formula; symmetry; system; method; remark; result; experiment
C15 Be₂Ti; -; at 9 GPa; r2SCAN; -; magnetization M 0.40 Bohr magnetons per atom; -
EuCo₃Ag₂; P6/mmm; -; PET-OMat-S (machine-learned potential); -; bulk modulus B 96 GPa; -
orthorhombic NiGe; Pnma; -; PBE; -; volume per atom 13.7 Å³/atom; volume 13.40 Å³/atom (diffraction)
Bi4AsTe4Cl; C2/m; -3% biaxial strain in the (100) plane; PBE+D3(BJ); -; volume per atom 30.5 Å³/atom; -
YInN₂; P4/mmm; -; LDA; -; volume per atom 13.3 Å³/atom; -
MgPbO₂; Amm2; -; vdW-DF-C09; doubtful: it includes the strain energy of another functional's geometry; E_f -1.75 eV/atom; -
ordered Si₀.₅Ge₀.₅; P3m1; -0.75% uniaxial strain along [0001]; HSE06@PBE; -; calculated Eg (direct) 0.912 eV; -
Ga₂AlN₃; P3m1; -; PBEsol; without LO-TO splitting; top zone-centre optical mode 746 cm⁻¹; -